Simulation summary

Task: estimate the DFT-PBEsol result for Cd₃Hg₃S₅Se (P3m1, no. 156).
Answer: volume 25.7 Å³/atom

Q: What does DFT-PBE give for Co₆MgP₄ (P-6m2, no. 187)?
A: The net moment is 0.00 μB/atom.

Q: What does DFT-r2SCAN give for Ag₃Sn (P-6m2, no. 187) (at p = 2.5 GPa)?
A: The density of states within about 0.2 eV of the Fermi level is 0.254 states/eV per atom and the mean Fermi velocity is 13.03 10⁵ m/s.

Task: estimate the GFN1-xTB (tight binding) result for ordered Ge₀.₂₅Si₀.₇₅ (P-4m2, no. 115).
Answer: volume 22.6 Å³/atom

Q: What does DFT-PBEsol give for Cd₂MgS₂Se (P3m1, no. 156)?
A: The elastic constant C33 is 89.73 GPa, the elastic constant C44 is 14.31 GPa, the Poisson's ratio (Hill average) is 0.366, the longitudinal speed of sound in a polycrystal is 4.287 km/s, the transverse speed of sound in a polycrystal is 1.969 km/s and the elastic Debye temperature is 225.8 K.

Task: estimate the revPBE result for ordered Zr₀.₃₇₅Hf₀.₁₂₅Ti₀.₅Si (Pmm2, no. 25).
Answer: density of states within about 0.4 eV of the Fermi level 0.584 states/eV per atom

Q: What does DFT-PBEsol give for AuCuHf₄ (C2/m, no. 12) ((001) plane strained biaxially by -3%)?
A: The density of states within about 0.2 eV of the Fermi level is 0.480 states/eV per atom, the energy relative to the unstrained cell is 23.93 meV/atom and the mean in-plane stress, positive in tension is -6.862 GPa.

Q: What does PBE+D3 give for ordered In₀.₅Ga₀.₅Sb₀.₅As₁.₅ (P3m1, no. 156)?
A: The density of states within about 0.2 eV of the Fermi level is 0.172 states/eV per atom.

Q: What does PET-MAD-S 1.6 (machine-learned potential) give for wurtzite GaSb?
A: The shear modulus (Hill average) is 31.72 GPa, the Young's modulus (Hill average) is 78.36 GPa, the elastic constant C11 is 95.14 GPa, the elastic constant C12 is 32.35 GPa, the elastic constant C13 is 19.34 GPa and the elastic constant C33 is 111.5 GPa.
Experimentally, GaSb (F-43m) has a shear modulus of 34.2 GPa (isotropic average of measured elastic constants). Experimentally, GaSb (zincblende, F-43m) has a Young's modulus of 88 GPa (isotropic polycrystal average).

Task: estimate the DFT-PBEsol result for Ba₂GaLiO₄ (P4/mmm, no. 123) (cell parameters taken from Ba₂LiInO₄).
Answer: computed smallest direct gap 1.282 eV

Task: estimate the WC result for AlCoCu₂ (P2/m, no. 10).
Answer: density of states within about 0.2 eV of the Fermi level 0.569 states/eV per atom and mean Fermi velocity 3.788 10⁵ m/s

Q: What does DFT-r2SCAN give for NbP (P-6m2, no. 187) (cell parameters taken from MoP)?
A: The computed band gap is 0.00 eV.
Experimentally, unstrained NbP (I41md) has a band gap of 0 eV (a metal, no gap).